{"formula": "ScOBr", "sg": "Pmmn", "xc": "DSH", "calculated min. direct gap [eV]": 6.573}
{"formula": "tetragonal HfO2", "case": "-1.6% uniaxial strain along [110]", "xc": "HSE12", "calculated min. direct gap [eV]": 6.860, "measured": "unstrained HfO2 (phase not stated): smallest direct gap 5.9 eV"}
{"formula": "Ga5PAs4", "sg": "Imm2", "xc": "HSE06@PBE", "calculated min. direct gap [eV]": 1.496, "measured": "GaP0.2As0.8 (alloy, F-43m): band gap 1.67 eV (polycrystal, 1e+17 carriers per cm³, 300 K, direct, electroreflectance)"}
{"formula": "hexagonal CrSi2", "case": "-1% uniaxial strain along [11-20]", "xc": "HSE", "calculated min. direct gap [eV]": 1.663, "strain energy per atom [meV atom⁻¹]": 1.673, "uniaxial stress (+ tensile, − compressive) [GPa]": -4.540, "measured": "unstrained CrSi2 (P6222): smallest direct gap 0.67 eV (optical absorption)"}
{"formula": "B1 YN", "case": "+0.75% uniaxial strain along [001]", "xc": "GW (G₀W₀@HSE06)", "calculated min. direct gap [eV]": 1.629, "measured": "unstrained YN (Fm-3m): smallest direct gap 1.45 eV (powder, optical absorption edge)"}
{"formula": "C3H9ClPb", "sg": "#11", "xc": "PBEsol+D3(BJ)", "calculated min. direct gap [eV]": 3.937}
{"formula": "Al4In3AsSb6", "sg": "#160", "xc": "HSE", "calculated min. direct gap [eV]": 0.420}
{"formula": "Bi3SbSeTe5", "sg": "Pm", "case": "-0.5% biaxial strain in the (001) plane", "xc": "HSE06+D3", "calculated min. direct gap [eV]": 0.620, "strain energy per atom [meV atom⁻¹]": 0.391, "avg. in-plane stress (+ = tension) [GPa]": -0.372}
{"formula": "stannite-type SnZnCu2S4", "case": "+2.25% uniaxial strain along [110], other dimensions held", "xc": "HSE", "calculated min. direct gap [eV]": 1.213, "strain energy per atom [meV atom⁻¹]": 2.986, "uniaxial stress (+ tensile, − compressive) [GPa]": 2.666}
{"formula": "BiLuO4", "sg": "#14", "case": "-0.5% uniaxial strain along [001]", "xc": "PBE0", "calculated min. direct gap [eV]": 3.176}
{"formula": "B3 BeSe", "xc": "LDA", "calculated min. direct gap [eV]": 4.096, "measured": "smallest direct gap 5.5 eV (zincblende, direct gap at zone centre)"}
{"formula": "C6H6Se6", "sg": "#14", "xc": "r2SCAN+D3(BJ)", "calculated min. direct gap [eV]": 2.203}
{"formula": "C30H12O4", "sg": "#2", "xc": "HSE06+D3", "calculated min. direct gap [eV]": 2.193, "measured": "C30H12O4 (P-1): optical gap 2.2 eV (film, UV-vis absorption onset)"}
{"formula": "BiAu2Ba4P", "sg": "#47", "case": "+2.25% shear strain between [001] and [010]", "xc": "HSE", "calculated min. direct gap [eV]": 0.925, "strain energy per atom [meV atom⁻¹]": 0.861, "tangential stress [GPa]": 0.372}
{"formula": "CrCa2N3", "sg": "#2", "xc": "HISS", "calculated min. direct gap [eV]": 2.716}
{"formula": "RbAuSe", "sg": "Cmcm", "case": "+1% biaxial strain in the (001) plane", "xc": "LDA", "calculated min. direct gap [eV]": 1.841}
{"formula": "LaYSn2Sb2O12", "sg": "P31m", "xc": "TPSS", "calculated min. direct gap [eV]": 2.207}
{"formula": "ilmenite NbLiO3", "case": "+3.6% shear strain between [1-100] and [0001]", "xc": "HSE", "calculated min. direct gap [eV]": 5.594, "strain energy per atom [meV atom⁻¹]": 0.800, "tangential stress [GPa]": 0.628, "measured": "unstrained NbLiO3 (R3c): smallest direct gap 4.3 eV (single crystal, 298 K, direct transition)"}
{"formula": "In3Ga2As5", "sg": "C2", "case": "on the lattice of In3Ga2P5", "xc": "r²SCAN", "calculated min. direct gap [eV]": 1.055}
{"formula": "PtSn3S7Te", "sg": "#160", "case": "+2% uniaxial strain along [0001]", "xc": "HSE", "calculated min. direct gap [eV]": 1.194, "hole effective mass m_h* harmonically averaged over directions [m_e]": 0.854, "strain energy per atom [meV atom⁻¹]": 2.854, "uniaxial stress (+ tensile, − compressive) [GPa]": 1.942}
{"formula": "C10H4Cl2N4Te4", "sg": "P21/c", "xc": "LDA", "calculated min. direct gap [eV]": 0.822}
{"formula": "LuLaO3", "sg": "#167", "xc": "SCAN", "calculated min. direct gap [eV]": 4.478, "measured": "LuLaO3 (Pnma): optical gap 5.6 eV (at an unstated temperature, on a single crystal)"}
{"formula": "alpha-tetrathiafulvalene (C6H4S4)", "sg": "#14", "xc": "DD-r2SCANH", "calculated min. direct gap [eV]": 3.104}
{"formula": "Al2Mg3Se6", "sg": "#146", "xc": "HSE", "calculated min. direct gap [eV]": 3.182, "Voigt–Reuss–Hill shear modulus [GPa]": 17.26, "Young's modulus E in the Hill approximation [GPa]": 44.53, "elastic stiffness constant C11 [GPa]": 55.52, "elastic stiffness constant C12 [GPa]": 22.88, "elastic stiffness constant C13 [GPa]": 22.71}